Task: estimate the HISS result for the neutral point defect Mg_Pd in MgPdCuO4 (Imma) (periodic cell with 28 atoms).
Answer: net spin magnetic moment per cell 6 μ_B and maximum atom-resolved spin moment 0.931 μ_B

Task: estimate the HISS result for the neutral point defect V_Ir in Sc4IrCu2In (R-3m) (periodic cell with 32 atoms).
Answer: mean density of states in a window of roughly ±0.4 eV centred on EF 0.512 states/eV per atom

Q: What does r²SCAN+rVV10 give for the La5NS4 (110) surface (I4/mmm) (slab thickness = 11.5 Å)?
A: The E_surf is 0.71 J m-2.

Task: estimate the r2SCAN result for the RuIn3 (100) surface (P42/mnm) (slab thickness = 7.0 Å) (remark: doubtful).
Answer: WF 4.05 eV

Q: What does PBEsol give for the neutral point defect V_Ag in Y3Ag2Al (P-3m1) (vs. pure elements, 36 atoms/cell)?
A: The E_form is 1.30 eV.

Q: What does LDA give for Pd5BiSe2 (I4/mmm) (remark: doubtful: it includes the strain energy of another functional's geometry)?
A: The ΔEf is -0.25 eV atom⁻¹.

Task: estimate the PBEsol result for the (100) surface of SmOBr (P4/nmm) (5.8 Å film).
Answer: average nearest-neighbor distance ⟨dNN⟩ 2.469 Å, distance between the top and bottom atomic planes of the slab 3.963 Å and minimum atomic pair distance r_min 2.136 Å

Q: What does MS-B86bl give for the neutral point defect V_Ta in HfZr2TaN4 (P3m1) (periodic cell with 32 atoms)?
A: The mean density of states in a window of roughly ±0.4 eV centred on EF is 0.301 states/eV per atom.

Q: What does r2SCAN give for monazite-type strontium selenate?
A: The V/N is 14.6 Å^3/atom.
In the lab, it shows a volume of 14.52 Å³/atom (diffraction).

Q: What does LDA give for a neutral Si vacancy in Pt5AgSi (P4/mmm) (28-atom cell)?
A: The mean density of states in a window of roughly ±0.4 eV centred on EF is 0.798 states/eV per atom.

Task: estimate the HSE03 result for the FePt5 (10-10) surface (P-62m) (slab thickness = 16.5 Å).
Answer: mean density of states in a window of roughly ±0.2 eV centred on EF 0.560 states/eV per atom, spin polarization near the Fermi level -45.70 % and maximum atom-resolved spin moment 3.815 μ_B

Task: estimate the HISS+SOC result for the MgCd2STe2 (010) surface (Cm) (slab thickness = 11.0 Å).
Answer: ionization potential (IP) 6.28 eV

Task: estimate the HSE06 result for the point defect Mo_V in VPd3 (Pm-3m) (doped with 25% molybdenum).
Answer: net spin magnetic moment per cell 5.635 μ_B and maximum atom-resolved spin moment 1.956 μ_B

Task: estimate the HSE06 result for a neutral C interstitial in Mg5Y (R32) (24-atom cell).
Answer: mean density of states in a window of roughly ±0.4 eV centred on EF 0.460 states/eV per atom

Task: estimate the r²SCAN+SOC result for the neutral point defect Zn_i in SrZn4Si3 (P4/mmm) (periodic cell with 32 atoms).
Answer: mean density of states in a window of roughly ±0.4 eV centred on EF 0.195 states/eV per atom

Q: What does BLYP+SOC give for the manganese disilicide (001) surface (I4/mmm) (slab thickness = 3.7 Å)?
A: The calculated band gap Eg is 0.00 eV.

Q: What does LDA give for the (001) surface of TiAl12 (Im-3) (7.6 Å film) (remark: doubtful: it includes the strain energy of another functional's geometry)?
A: The E_surf is 1.14 J m-2.

Task: estimate the LDA result for the neutral point defect Ni_La in La2NiGeO6 (C2/m) (vs. pure elements, 30 atoms/cell) (remark: not the ground state; doubtful: it includes the strain energy of another functional's geometry).
Answer: E_form 8.66 eV

Q: What does LAK give for the neutral point defect V_Mn in MnIr3Al2 (P4/mmm) (vs. pure elements, 24 atoms/cell) (remark: doubtful: it includes the strain energy of another functional's geometry)?
A: The E_form is 2.45 eV.

Task: estimate the HSEsol+SOC result for the FrCdP (100) surface (P4/nmm) (slab thickness = 20.2 Å) (remark: doubtful: it includes the strain energy of another functional's geometry).
Answer: E_surf 0.43 J m-2

Q: What does TASK give for V substituting for Zr (site 2 of 2) in Zr3Ti4N7 (R-3m) (16.7% V)?
A: The mean density of states in a window of roughly ±0.4 eV centred on EF is 0.394 states/eV per atom.

Q: What does r2SCAN give for the neutral point defect V_As (site 7 of 8) in In4Ga3AlAs8 (Pm) (periodic cell with 32 atoms)?
A: The average outward movement of the atoms coordinating the defect site is -0.232 Å and the max. displacement of host atoms is 0.579 Å.

Q: What does OFR2 give for the neutral point defect Se_Sb (site 1 of 2) in Sc5Sb4Se (Immm) (vs. pure elements, 30 atoms/cell) (remark: doubtful: it includes the strain energy of another functional's geometry)?
A: The E_form is -1.11 eV.

Task: estimate the PBEsol+U result for the neutral point defect Cu_i in CaMg2S3 (P-3m1) (periodic cell with 24 atoms) (remark: doubtful).
Answer: calculated widest gap in the density of states around EF 2.463 eV